Simulation summary

optB86b-vdW run on TiWSi4 (F222), (110) surface, 4.0 Å film finished: theoretical bandgap energy = 0.00 eV
rev-vdW-DF2 run on Cd₂ZnTe₃(112̄0) (P3m1), 6.9 Å film finished: theoretical bandgap energy = 1.40 eV
PBEsol run on Mg₄ZnO₅ (I4/m) finished: theoretical bandgap energy = 3.24 eV
AM05 run on Ba2N (R-3m), (11-20) surface, 9.8 Å film finished: theoretical bandgap energy = 0.00 eV; vs measured: bulk Ba2N (R-3m): band gap 0 eV (metallic, no gap)
PBE run on Ta₅Nb(100) (P2/m), 8.5 Å film finished: theoretical bandgap energy = 0.00 eV
r2SCAN run on β-NaFeO2-type lithium indium diselenide finished: theoretical bandgap energy = 2.19 eV; vs measured: band gap 2.83 eV (300 K, UV-vis-NIR transmission)
HSE06 run on anatase hafnium oxide (I4₁/amd) finished: theoretical bandgap energy = 6.00 eV; vs measured: HfO2 (monoclinic, P21/c): band gap 5.8 eV
r2SCAN run on RuCuAl2 (Cmme), (110) surface, 4.3 Å film finished: theoretical bandgap energy = 0.00 eV